Calculated properties

- β-RuP4: Slack's formula on r2SCAN+rVV10's elastic constants κ_L (Slack, 300 K) 31.3 W/(m K)
- Ag1 In1 Li2 (F-43m): DFT (PBE) net magnetization 0.00 μ_B/atom
- Li3 N1 O4 (Pmn2_1): DFT (r2SCAN) formation enthalpy -1.33 eV per atom
- Cs1 Dy1 Se3 Zn1 (Cmcm): GW (G₀W₀@r2SCAN) (remark: 4f levels left out) theoretical bandgap energy 3.79 eV
- Mg3TeSe2 (R3m): HSEsol formation enthalpy -1.26 eV per atom
- Ba1 Pd4 Se6 (C2/m): DFT (r2SCAN) G 15 GPa, Young's modulus E 38 GPa
- MgFe4As2 (P42/mnm): DFT (r2SCAN) formation enthalpy -0.08 eV per atom
- Cu1 Mn1 O4 V1 (Cmcm): r2SCAN+rVV10 current spin polarization along the optimal direction 0.0 %, maximal altermagnetic spin-splitting energy 0.00 eV, mean altermagnetic band splitting 0.000 eV, E(lowest non-altermagnetic order) − E(lowest altermagnetic order) -5.3 meV per magnetic atom
- Lu1 Pt1 (Pnma): DFT (r2SCAN) net magnetization 0.00 μ_B/atom
- orthorhombic FeB4: DFT (r2SCAN) formation enthalpy -0.09 eV per atom
- Ca4 Ni1 O5 (R-3m): r2SCAN+U formation enthalpy -2.84 eV per atom
- B1 Be1 Ti1 (P6_3/mmc): DFT (r2SCAN) mass density 3.87 g/cm³, formation energy ΔE_cp relative to the most competing phases 97 meV atom⁻¹, E_coh 5.48 eV per atom, density of states at the Fermi energy 0.45 per eV per atom
- Cr1 Fe1 S3 (Pnma): r2SCAN+rVV10 V/N 18.2 Å^3/atom
- Na1 O4 V2 (Ama2), element: Na: r2SCAN+U average binding energy of the Na atoms 3.10 eV per atom, V_avg for 100% Na extraction 3.10 V, (V_filled − V_empty)/V_empty for Na insertion 7.4 %, E_hull of the fully Na-depleted phase (that phase excluded from the hull) 154 meV atom⁻¹, max. strain at 100% Na removal 6.0 %
- Mn1 O2 (C2/m): r2SCAN+U theoretical bandgap energy 1.90 eV [observed: Mn1 O2 (β): band gap = 0.26 eV (thermal gap from intrinsic conduction, intrinsic conductivity vs temperature)]
- Ge1 Hg2 Te4 (I-4), start: r²SCAN: GW (G₀W₀@r2SCAN) theoretical bandgap energy 0.84 eV [observed: band gap = 0.4 eV (polycrystal, Goldsmid-Sharp estimate from the measured Seebeck maximum)]